DFT results

1. Li2Al2Se3Te (C2): PBEsol formation energy from the elements -0.95 eV/atom
2. SrAu2In (R-3m): PBEsol θD from the mean sound velocity 173.4 K
3. CdGa4As4Se (R3m): r2SCAN length of lattice vector a 4.043 Å, length of lattice vector c 50.44 Å, crystal density 5.373 g cm⁻³, mean nearest-neighbour (NN) spacing 2.470 Å
4. ZrTiFe4 (F-43m): LDA (remark: doubtful) electronic DOS in a window of about ±0.2 eV centered on the Fermi energy 1.144 states/eV per atom, spin polarisation of the electronic states near the Fermi level -12.95 %, maximum spin magnetic moment on a single atom 1.706 Bohr magnetons
5. VIr2Rh (P4/mmm): r2SCAN (remark: without LO-TO splitting) top zone-centre optical mode 224 1/cm
6. MgCdZn3S5 (R3m): LDA effective mass of electrons 0.16 m_e
7. LaAg2Al2 (I4/mmm), at 6 GPa: r2SCAN lowest optical-branch frequency at the BZ center (negative for an imaginary mode) 72.29 1/cm
8. beta-V2O5: r²SCAN+D3(BJ) length of lattice vector a 6.267 Å, b 3.535 Å, length of lattice vector c 7.088 Å, crystal density 3.847 g cm⁻³, mean nearest-neighbour (NN) spacing 1.688 Å, cell angle beta (conventional cell) 90.38 degrees; vs measured: a = 7.102, b = 3.567, c = 6.274 Å (powder X-ray diffraction, on the paper's own axes); V2O5 (Pmmn): density 3.357 g/cm³